Calculated properties

crystal	space group	case	functional	result	experiment
tetragonal In2NAs	P-4m2	-	MACE-MPA-0 (machine-learned potential)	volume 21.8 Å³/atom	-
orthorhombic La2Y2SbBi3	Pmm2	m/n superlattice, m = 2, n = 2	DFT-PBE	calculated band gap 0.00 eV	-
bismuth selenide (Bi2Se3)	-	two-dimensional crystal, 180°-twisted bilayer, Se-on-Bi stacking	PBE+D3(BJ)	ionization energy 5.57 eV	-
trigonal NaTi2O3	P-3m1	-	DFT-PBE	volume 10.5 Å³/atom	-
HfSeS	P-3m1	4 + 4 superlattice	PBE+D3(BJ)	bulk modulus 39 GPa	-
cadmium iodide (CdI2)	-	two-dimensional crystal	PBE+D3(BJ)	ionization energy 6.28 eV	-
orthorhombic disilicon dinitride oxide (Si2N2O)	Cmc2_1	-	PET-MAD-S 1.6 (machine-learned potential)	volume 11.9 Å³/atom	volume 11.70 Å³/atom (diffraction)
tetragonal LaCoNiGe2	P4/mmm	m/n superlattice, m = 2, n = 2	DFT-PBE	spin polarisation near the Fermi level 5.99 %	-
InGaS2	-	sheet	PBE+D3(BJ)	calculated smallest direct gap 2.010 eV	-
orthorhombic AgAuCuIn	Pmm2	m/n superlattice, m = 2, n = 2	DFT-PBE	energy of formation 0.00 eV/atom	-
B2 potassium chloride	-	-	PET-OMAD-S (machine-learned potential)	longitudinal speed of sound in a polycrystal 3.917 km/s; transverse speed of sound in a polycrystal 2.185 km/s; elastic Debye temperature 244.2 K	KCl (Fm-3m): longitudinal speed of sound 3.88 km/s (298 K), transverse speed of sound 2.17 km/s (from the shear modulus and density), Debye temperature 230 K (approximate)
WSTe	-	two-dimensional crystal, bilayer, parallel stacking, S over W	DFT-HSE06	calculated smallest direct gap 0.855 eV	-